Formula  Symmetry  Case  Method  Remark  Incompressibility [GPa]  experimental value
Cd2Zn4Mo  I4/mmm  -  HSE06  -  90  -
MoNb4Ta4  I4/mmm  -  PET-OMat-S (machine-learned potential)  -  184  -
Os3Nb  Pm-3m  -  optB88-vdW  -  330  -
InGa3P3Sb  P3m1  -  PET-OMAD-S (machine-learned potential)  -  65  -
Ga2Zn4Y  Cmmm  at 5 GPa  r2SCAN  -  108  -
InBAsSb  P4/mmm  -  PET-MAD-S 1.6 (machine-learned potential)  -  75  -
NiMnS2O8  P-3m1  -  PBEsol  -  103  -
AuAgRh8  P2/m  -  PET-OMat-S (machine-learned potential)  -  205  -
Pt2PdPbO6  Cmmm  -  r2SCAN  -  195  -
copper dialuminide  I4/mmm  -  HSE06  -  100  CuAl2 (I4/mcm): bulk modulus 113.4 GPa (4.2 K, ultrasonic pulse-echo)
Ga3Zr2  Cmcm  -  HSE06  -  118  -
Sn2Te5  C2/m  -  PET-MAD-S 1.6 (machine-learned potential)  -  15  -
ZnPtCoTi  F-43m  lattice parameters set to TiCoNiZn values  HSEsol  -  349  -
RuCu2  Cmcm  -  r2SCAN  -  196  -
In2SnI6  R3  -  SevenNet-0+D3(BJ) (machine-learned potential)  -  15  -
Ag12NbZrSb2  I4/mmm  -  PBEsol  -  108  -
Mo3Al  Fm-3m  -  PET-OMat-S (machine-learned potential)  -  213  -
CoTi2Sb  P21/m  -  PBEsol  -  131  -
SnPt6Ta  P4/mmm  -  MACE-MPA-0 (machine-learned potential)  -  213  -
Ta3Fe  Pm-3n  -  HSE06  -  236  -
Fe2ZrSb  P63/mmc  -  PBEsol  not the ground state  156  -
AlNiCo  I4mm  -  MACE-MPA-0 (machine-learned potential)  -  160  -
Mg2HgS2Se  P3m1  -  PBEsol  -  54  -
Mo5Ti  Cmmm  -  r2SCAN  -  245  -
Ti3Ag2  I4/mmm  -  PET-OMat-S (machine-learned potential)  -  103  -
EuPtAl2  Cmcm  -  MACE-MPA-0 (machine-learned potential)  -  73  -
C5H4Br2OS2  C2/c  -  SevenNet-0+D3(BJ) (machine-learned potential)  -  13  -
MnCeOTe2  C2/m  -  PET-OMat-S (machine-learned potential)  -  51  -
Ti4CaBa3O10  I4/mmm  -  PBEsol  -  134  -
Ca4Zn2N2BiSb  P4/mmm  -  MACE-MPA-0 (machine-learned potential)  -  57  -
CuNb7  I4/mmm  -  PET-OMat-S (machine-learned potential)  -  160  -
CoMo5Ta2  Pmmm  -  PET-OMat-S (machine-learned potential)  -  227  -